How well do first-principles methods describe C6H14N4 (C2/c)?

### Volume
| source | value | notes |
|---|---|---|
| r2SCAN+rVV10 | 8.11 Å³/atom | calculated |
| measured | 8.75 Å³/atom | 120 K, diffraction |